Simulation summary

Q: What does DFT (PBE) give for CrFeB2 (I4_1md)?
A: The volume is 8.2 Å³/atom.

Task: estimate the r2SCAN+U result for Sr2Fe2O5 (Fmmm).
Answer: volume 13.7 Å³/atom
When Sr2Fe2O5 (Ima2) is measured, the volume is 13.57 Å³/atom (diffraction).

Task: estimate the DFT (PBE) result for B20 cobalt monosilicide.
Answer: volume 10.9 Å³/atom

Task: estimate the PBE0 result for LuSiH4Cl3 (R-3).
Answer: volume 25.2 Å³/atom

Task: estimate the HSE06 hybrid DFT result for barium yttrium tantalate (R-3).
Answer: volume 15.0 Å³/atom

Task: estimate the r2SCAN meta-GGA result for cadmium chromium selenide (P6_3mc).
Answer: volume 22.2 Å³/atom
When CdCr2Se4 (Fd-3m) is measured, the volume is 22.07 Å³/atom (diffraction).

Q: What does r2SCAN meta-GGA give for Y3Mn3In2Ga (P-62m)?
A: The volume is 22.6 Å³/atom.

Q: What does r2SCAN+rVV10 give for Mg3PN (I4/mcm)?
A: The volume is 14.2 Å³/atom.